Calculated properties

Compound & Symmetry & Theory & Heat of formation [eV per atom] & expt. \\
\hline
Pt₃MoP₅ & Pca2₁ & r²SCAN+rVV10 & -0.59 & - \\
MoMg₃N₄ & Fmm2 & r2SCAN meta-GGA & -0.87 & - \\
MgBa₆F₁₄ & R-3 & r2SCAN meta-GGA & -4.05 & - \\
VPdSi & Pnma & r2SCAN meta-GGA & -0.58 & - \\
Cu₂Fe₄Ca₃As₆ & C2/m & r2SCAN meta-GGA & -0.56 & - \\
AuGaSe2 & C2 & r2SCAN meta-GGA & -0.40 & - \\
Au₂MnZr & P4/nmm & r2SCAN meta-GGA & -0.43 & - \\
LiNiO2 & C2/c & r²SCAN+U & -1.50 & LiNiO2 (R-3m): formation enthalpy -593.2 kJ/mol (powder, 298 K, high-temperature oxide melt drop solution calorimetry) \\